Formula	Space group	System	Method	Remark	Theoretical band gap [eV]	lab value
2H-SiC	-	initially wurtzite	HSE06	-	3.23	band gap = 3.2 eV (2H)
Sn7C	No. 8	-	PBE	-	0.00	-
Co3PtSi4	R3	+2% uniaxial strain along [0001], other dimensions held	PBEsol	-	0.00	-
SbBN2	No. 156	-	SCAN	-	0.00	-
Sr2LaRuO6	No. 148	(11-20) in-plane biaxial strain of +3%	vdW-DF	-	0.35	-
ScAs	No. 225	in the unit cell of HoAs	PBEsol	-	0.00	-
SrAl2TiO6	No. 155	-	HSE06	-	3.11	-
zinc-blende CdSe	No. 216	-	HSE06@PBE	-	1.37	band gap = 1.67 eV (zincblende)
SiO2	No. 33	sheared by +0.75% between the [100] and [010] axes	r2SCAN	-	6.25	unstrained SiO2 (phase not stated): band gap = 9.0 eV (300 K)
SnWO5	No. 26	(100) in-plane biaxial strain of +1.6%	PBE	-	1.67	-
InGa3Al2As6	P3m1	-1% biaxial strain in the (11-20) plane	PBEsol	-	0.24	-
TiWCP	P-6m2	-0.5% uniaxial strain along [0001]	LAK	-	0.00	-
PbCd3Se4	No. 8	-	HSE06@PBE	-	1.68	-
AgCuCl2	P3m1	at 2 GPa	PBEsol+SOC	-	0.22	-
BaCa3O4	C2/m	-1.5% biaxial strain in the (010) plane	PBE	-	2.88	-
WMoS2Se2	No. 6	(001) in-plane biaxial strain of +1%	GFN1-xTB (tight binding)	-	0.86	WMoS2Se2 (alloy, P63/mmc): optical gap = 1.74 eV (nanostructure, UV-Vis absorbance)
Ga5AlP6	No. 156	-	LDA	-	1.25	-
NiBi2SnO6	Cm	-	PBEsol	not the ground state	0.00	-
WSi3O8	No. 5	-	PBE	-	1.24	-
CdMnTe2	Cm	+1.5% biaxial strain in the (001) plane, other dimensions held	PBEsol0	doubtful: the step to a band edge, which was taken from another method's bands, may not hold here	2.70	unstrained CdMnTe2 (alloy, F-43m): band gap = 2.1 eV (293 K, optical absorption edge)
C14 Laves phase TiFe2	-	-	LAK	doubtful	0.00	-
Sr2HfZrO6	I4/m	-	PBE0@PBE	-	6.39	-
wurtzite GaAs	P63mc	-	GW (G0W0 from PBE)	-	0.84	GaAs (phase not stated): band gap = 1.43 eV (near room temperature)
ordered Sn0.5Ge0.125Si0.375	No. 6	under uniaxial strain of -2% in the [010] direction	r2SCAN	-	0.00	-